DFT results

Q: What does r²SCAN give for Ti2ON (I41/amd)?
A: The enthalpy of formation is -2.27 eV/atom.

Task: estimate the r²SCAN result for Sc2RhSi2 (Immm, No. 71).
Answer: volume 16.8 Å^3/atom

Task: estimate the r²SCAN result for TiMoB8 (Pmmm, No. 47).
Answer: volume 8.5 Å^3/atom

Q: What does r2SCAN+rVV10 give for TaNbS (P4/nmm, No. 129)?
A: The enthalpy of formation is -0.74 eV/atom.

Task: estimate the r2SCAN+rVV10 result for sodium cuprate(III) (C2/m, No. 12).
Answer: bulk modulus 78 GPa

Q: What does r²SCAN give for ZnReF6 (R-3, No. 148)?
A: The volume is 13.0 Å^3/atom.

Q: What does r2SCAN+U give for OsVF8 (C2/m) (remark: the magnetic order is undecided)?
A: The maximum local moment m_max is 1.37 μB, the magnetization is 0.00 T and the energy of the lowest non-ferromagnetic order relative to the ferromagnetic state is -46 meV per magnetic atom.

Measurements on SiO2 (P42/mnm) find an optical gap of 8.75 eV (single crystal, 290 K, optical absorption threshold).
Task: estimate the HSE06 result for α-cristobalite SiO2 (P41212).
Answer: computed direct band gap 7.51 eV

Task: estimate the r²SCAN result for MnRuO4 (I4_1md, No. 109).
Answer: theoretical density 6.15 g cm⁻³, ΔE vs. competing phases 3 meV atom⁻¹ and cohesive energy 5.08 eV/atom

Task: estimate the PBE result for monoclinic potassamide.
Answer: magnetization M 0.00 Bohr magnetons per atom

Q: What does r2SCAN+D4 give for AsBr3Cl14 (R3, No. 146)?
A: The magnetization M is 0.00 Bohr magnetons per atom.

In experiments on CsI (CsCl type, Pm-3m), the density is 4.51 g/cm³. In experiments on CsI (Pm-3m), the cohesive energy is 124.7 kcal/mol.
Task: estimate the r²SCAN result for B1 caesium iodide.
Answer: theoretical density 3.65 g cm⁻³ and cohesive energy 2.74 eV/atom

Q: What does r²SCAN give for BaCu2O3 (Fddd, No. 70)?
A: The theoretical density is 6.02 g cm⁻³ and the cohesive energy is 4.52 eV/atom.

Q: What does r2SCAN+rVV10 give for Ti2ClF5 (C2/m, No. 12)?
A: The theoretical density is 3.01 g cm⁻³, the ΔE vs. competing phases is 64 meV atom⁻¹ and the cohesive energy is 5.28 eV/atom.

Q: What does r²SCAN give for LaHSe (P6_3/mmc, No. 194)?
A: The magnetization M is 0.00 Bohr magnetons per atom.

Q: What does PBE give for SrLa2FeO5 (I4/mcm)?
A: The magnetization M is 0.44 Bohr magnetons per atom.